DFT results

La2MnZnAs2Se2 [P-4m2] / DFT (PBEsol) (remark: not the ground state) / formation enthalpy: -0.9 eV atom⁻¹
C2CdN2 [P42/mnm] / r2SCAN+D3(BJ) / calculated bandgap: 4.2 eV
Gd2Rh3Al [R-3m], pressure: 2.5 GPa / DFT (PBEsol) / volume strain εV: -1.690 %
ordered Hf0.75Ti0.25Se2 [R-3m], at the lattice parameters of Hf3ZrSe8 / DFT-LDA (remark: doubtful: the gap is so narrow that the bands may be crossed or inverted) / calculated bandgap: 0.1 eV
Co2AgRu4 [Imm2] / r2SCAN meta-GGA / magnetization M: 0.6 Bohr magnetons per atom
MnS2 [P-3m1], +1.2% biaxial strain in the (0001) plane / PBEsol+DMFT / largest long-lived d-shell local moment in the paramagnetic state: 2.865 Bohr magnetons / highest instantaneous on-site magnetic moment of the d electrons: 3.149 Bohr magnetons
Sr2CuSb [Fm-3m] / r2SCAN+D3(BJ) / calculated bandgap: 0.4 eV
Cs2TiBr4I2 [Immm] / DFT (PBEsol) (remark: without LO-TO splitting) / top zone-centre optical mode: 254 cm⁻¹
AgNi2VS4 [P-42m], (001) in-plane biaxial strain of +1% / DFT (PBEsol) / volume per atom: 20 Å³/atom
LiGaGeO4 [I-4] / DFT (PBEsol) / compression modulus: 59 GPa
CsCaSbCl6 [P312] / HSE06 hybrid DFT / strong-absorption onset (α = 10 μm⁻¹): 4.489 eV / reflectivity R(λ = 589 nm): 7.674 % / index of refraction at 589 nm: 1.766 / extinction coefficient k at 589 nm: 0.000 / index of refraction at 193 nm: 2.393 / extinction coefficient k at 193 nm: 0.549
BaMgF4 [Cmcm], uniaxial [010] strain of +2% / SCAN0 / calculated bandgap: 10.3 eV; vs experiment: unstrained BaMgF4 (Cmc21): optical gap 9.5 eV (absorption onset from transmission and excitation spectra)
Ag7Zr6F31 [R-3] / DD-r2SCANH / calculated Eg (direct): 6.795 eV
Pb3Te2Br2 [C2/m] / r2SCAN meta-GGA / a: 15.17 Å / unit-cell parameter b: 4.579 Å / lattice constant c: 7.957 Å / ρ_calc: 6.419 g/cm^3 / avg. NN distance rNN: 3.083 Å / lattice parameter β (conventional cell): 103.9 degrees
MgNiGa [I4mm] / DFT (PBEsol) / density of states N(E) averaged over approximately EF ± 0.2 eV: 0.377 states/eV per atom / average band velocity magnitude at EF: 5.963 10⁵ m/s / polycrystalline shear modulus in the Voigt-Reuss-Hill approximation: 46.40 GPa / polycrystalline Young's modulus (Hill): 118.5 GPa / elastic stiffness coefficient c11: 130.6 GPa / elastic stiffness coefficient c12: 91.30 GPa
Pt2CoAl4 [P4/mmm] / HSE06 hybrid DFT / calculated bandgap: 0.0 eV
ZnWO4 [P2/c], uniaxial [001] strain of -1% / DFT (PBEsol) / volume per atom: 11 Å³/atom; vs experiment: unstrained ZnWO4 (P2/c): volume 11.03 Å³/atom (diffraction)
SrLa2Ni3Ag3 [P-62m] / r2SCAN meta-GGA / density of states N(E) averaged over approximately EF ± 0.2 eV: 0.459 states/eV per atom
orthorhombic HgO / DSH / calculated bandgap: 3.2 eV; vs experiment: band gap 2.15 eV (300 K)
BaGdGe2 [Cmcm] / HSE06 hybrid DFT / calculated bandgap: 0.0 eV
AgAlGeO4 [C2] / SCAN / calculated bandgap: 1.6 eV
SrInAlF6 [P312], at the lattice parameters of CaInAlF6 / r2SCAN meta-GGA / avg. NN distance rNN: 1.967 Å / average Sr-site bond length (6 nearest neighbors): 2.359 Å
InNiF3 [Pm-3m] / mBJ / average electron effective mass: 0.69 m_0
Na3PuO4 [Fmmm] / PET-OMat-S (machine-learned potential) (remark: without LO-TO splitting) / top zone-centre optical mode: 595 cm⁻¹